DFT results

wurtzite zinc oxide by PBE → static dielectric constant 11; vs expt.: static permittivity = 8.2 (wurtzite, clamped (constant strain), infrared reflectivity)
ReO3-type scandium fluoride by PBE0 → static dielectric constant 7
Sr2CuO2Br2 (space group I4/mmm) by PBEsol+U (remark: on the crystal relaxed again in that, with a U of 7 eV on Cu) → static dielectric constant 10
Ruddlesden-Popper strontium orthotitanate (space group I4/mmm) by PBE+D3 → static dielectric constant 69; vs expt.: static permittivity = 37.4 (Ruddlesden-Popper n=1, ceramic, 300 K, dielectric measurement)
RTA (rubidium titanyl arsenate) by LDA → static dielectric constant 20
T′-neodymium cuprate by HSE06+D3 → static dielectric constant 15; vs expt.: static permittivity = 19.3 (single crystal, in the basal plane, 300 K, infrared reflectance)
La2MgTiO6 (space group P21/c) by r²SCANh → static dielectric constant 30; vs expt.: static permittivity = 27 (ceramic, microwave frequency, sol-gel)
beta-gallium(II) sulfide (space group P63/mmc) by r2SCAN → static dielectric constant 8; vs expt.: static permittivity = 8.63 (average over crystal directions)
rock salt magnesium sulfide by B3LYP → static dielectric constant 18; vs expt.: static permittivity = 11 (rock salt)
orthorhombic calcium metatantalate by r²SCAN+D4 → static dielectric constant 38; vs expt.: CaTa2O6 (phase not stated): static permittivity = 21.2 (ceramic, sintered at 1600 C)
Bi4O3(BO3)2 (space group P21/c) by revPBE+D3 → static dielectric constant 34
barium zinc tungstate (Ba2ZnWO6) (space group Fm-3m) by LDA → static dielectric constant 30; vs expt.: static permittivity = 28.1 (ceramic, at 8 GHz, sintered at 1340 C)